Computed values

rhombohedral Ba2N (space group R-3m) was studied in PET-OMat-S (machine-learned potential), where its volume equals 36.5 Å³/atom. As measured, it has a volume of 35.03 Å³/atom (293 K, diffraction).
Ag2S (space group Pn-3m) was studied in GGA-PBEsol (remark: doubtful), where its volume equals 25.2 Å³/atom. In experiments on Ag2S (P21/c), the volume is 17.97 Å³/atom (diffraction).